Simulation summary

Within DD-PBE0, chalcopyrite MgSiP2 (+0.5% strain applied along the [100] axis) is found to have a calculated E_g^dir of 1.894 eV and a median energy of optical excitations of 5.325 eV. In the lab, unstrained MgSiP2 (chalcopyrite, I-42d) shows a band gap of 2.34 eV (UV-vis-NIR transmittance).